Computed values

| crystal | symmetry | case | method | remark | result | experiment |
|---|---|---|---|---|---|---|
| SnSiGe8C2 | Cm, no. 8 | -0.8% equibiaxial strain in (010) | PET-MAD-S 1.6 (machine-learned potential) | - | V/N 19.2 Å^3/atom | - |
| rhombohedral BaTiO3 | - | ε_[0001] = -2%, uniaxial | DFT (PBE) | - | calculated Eg 2.42 eV | unstrained BaTiO3 (P4mm): band gap 3.2 eV |
| In4Al2P5As | Pm, no. 6 | - | DFT (PBE) | - | mean distance d_avg of the 4 nearest atoms from the Al site 2.424 angstrom | - |
| AgLiMnS2 | I-4m2 | - | DFT (PBEsol) | not the ground state | D(E) averaged from about 0.2 eV below to about 0.2 eV above EF 0.297 states/eV per atom; spin polarization around the Fermi energy 20.46 %; highest spin moment of any atom 3.887 μ_B | - |
| Mg2SnGeO6 | Cm, no. 8 | +0.8% equibiaxial strain in (100) | MACE-MPA-0 (machine-learned potential) | - | V/N 12.3 Å^3/atom | - |
| purple gold (AuAl2) | - | ε_[111] = +0.5%, uniaxial | LAK | - | D(E) averaged from about 0.2 eV below to about 0.2 eV above EF 0.294 states/eV per atom; mean magnitude of the group velocity on the Fermi surface 11.29 10⁵ m/s; energy difference ΔE with respect to the unstrained lattice 0.214 meV/atom; uniaxial stress (tension positive) 0.761 GPa | - |
| Sr2InSbN4 | C2/m, no. 12 | -1.5% equibiaxial strain in (001) | DFT (PBE) | - | calculated direct gap Eg,dir 0.619 eV | - |
| Ru4GeSi3 | R3 | - | revTPSS | - | V/N 13.2 Å^3/atom | - |
| HfTiO4 | P21/c | +6.75% shear strain between [001] and [010] | DFT (PBE) | - | average nearest-neighbor distance 1.981 angstrom; minimum first-shell distance around Ti 1.927 angstrom; first-shell Ti bond distance (max.) 2.108 angstrom | - |
| beta′-AgMg | - | - | SevenNet-0 (machine-learned potential) | - | G_VRH 11.91 GPa; polycrystalline Young's modulus (Hill) 33.47 GPa; elastic tensor component C11 62.84 GPa; elastic tensor component C12 57.22 GPa; elastic tensor component C44 27.65 GPa; Voigt-Reuss-Hill Poisson ratio ν_VRH 0.406 | C11 83.8 GPa (beta', single crystal, 300 K), C12 56.35 GPa (beta', single crystal, 300 K), C44 51.7 GPa (beta', single crystal, 77 K) |
| W5Mo2N7 | P-6m2, no. 187 | at 2 gigapascals | DFT (r2SCAN) | - | D(E) averaged from about 0.4 eV below to about 0.4 eV above EF 0.511 states/eV per atom | - |
| ZrSi2O6 | C222, no. 21 | ε = +2% along [100], all other strain components zero | DFT (PBE) | - | energy difference ΔE with respect to the unstrained lattice 2.979 meV/atom; uniaxial stress (tension positive) 3.053 GPa | - |
| SnSSe | - | 2D form | PET-MAD-S 1.6 (machine-learned potential) | - | lowest optical-branch frequency at the BZ center (negative for an imaginary mode) -99.43 cm-1 | - |
| Ga3AlSb4 | P3m1, no. 156 | - | PET-MAD-S 1.6 (machine-learned potential) | - | formation energy from the elements -0.23 eV/atom | - |
| GePb3C3Sn | Pmm2, no. 25 | ε_[100] = -0.75%, uniaxial | DFT (r2SCAN) | doubtful | energy difference ΔE with respect to the unstrained lattice 0.512 meV/atom | - |
| zincblende AlP | F-43m, no. 216 | - | PBE0 | - | calculated direct gap Eg,dir 4.949 eV | smallest direct gap 3.55 eV (300 K) |
| HgS | P63mc | - | SevenNet-l3i5+D3(BJ) (machine-learned potential) | - | V/N 26.1 Å^3/atom | HgS (F-43m): volume 25.05 Å³/atom (diffraction) |
| MoTaNbC3 | P3m1, no. 156 | - | MACE-MPA-0 (machine-learned potential) | - | lowest optical-branch frequency at the BZ center (negative for an imaginary mode) -47.63 cm-1 | - |
| Tc2Al | I4/mmm, no. 139 | - | DFT (PBE) | - | D(E) averaged from about 0.2 eV below to about 0.2 eV above EF 0.541 states/eV per atom; mean magnitude of the group velocity on the Fermi surface 4.349 10⁵ m/s | - |
| BP | P-6m2, no. 187 | +2% equibiaxial strain in (0001) | HSE06@PBE | - | calculated direct gap Eg,dir 1.321 eV | BP (F-43m): smallest direct gap 4.25 eV (film, photo- and electroreflectance) |
| WRe | Cmmm, no. 65 | -1% equibiaxial strain in (100) | DFT (PBE) | - | V/N 15.4 Å^3/atom | - |
| Ge2BiSb3Se8 | C222, no. 21 | - | MACE-MPA-0 (machine-learned potential) | - | lowest optical-branch frequency at the BZ center (negative for an imaginary mode) -108.1 cm-1 | - |
| HfGeO4 | Cmmm | - | PBE+U | - | electron effective mass m* 0.33 m0 | - |
| PbGe2Te3 | P-3m1 | - | DFT (PBE) | - | V/N 29.8 Å^3/atom | - |
| WAl4 | Cm, no. 8 | ε_[001] = +1%, uniaxial | rSCAN | doubtful | D(E) averaged from about 0.4 eV below to about 0.4 eV above EF 0.258 states/eV per atom | - |
| Sc2InAlN4 | R-3m, no. 166 | R-3m atomic arrangement with 20% mixed pairs | DFT (PBE) | - | energy per atom referenced to the R-3m-ordered phase with 40% unlike pairs -11.38 meV/atom | - |
| PtTe2 | - | 2D form | optB88-vdW | - | calculated direct gap Eg,dir 1.148 eV | - |
| SnSe | - | sheet | DFT (PBE) | - | lowest optical-branch frequency at the BZ center (negative for an imaginary mode) 46.89 cm-1 | - |
| Mg2ZrTiO6 | Amm2, no. 38 | - | DFT (PBE) | - | lowest optical-branch frequency at the BZ center (negative for an imaginary mode) -102.5 cm-1; mean clamped-ion dielectric constant 3.797; polarization-averaged long-wavelength refractive index 1.949 | - |
| wurtzite CdS | P63mc | - | DFT (PBE) | - | V/N 26.2 Å^3/atom | volume 25.12 Å³/atom (diffraction) |
| GeSb2S4 | I-4m2 | on the lattice of GeSb2Se4 | DFT (PBE) | - | average nearest-neighbor distance 2.777 angstrom; average distance from the S site to its first coordination shell 2.845 angstrom | - |
| RbBr | Pm-3m, no. 221 | sheared by +6.75% between the [001] and [110] axes | DFT (LDA) | - | energy difference ΔE with respect to the unstrained lattice 5.119 meV/atom; τ_shear 0.790 GPa | - |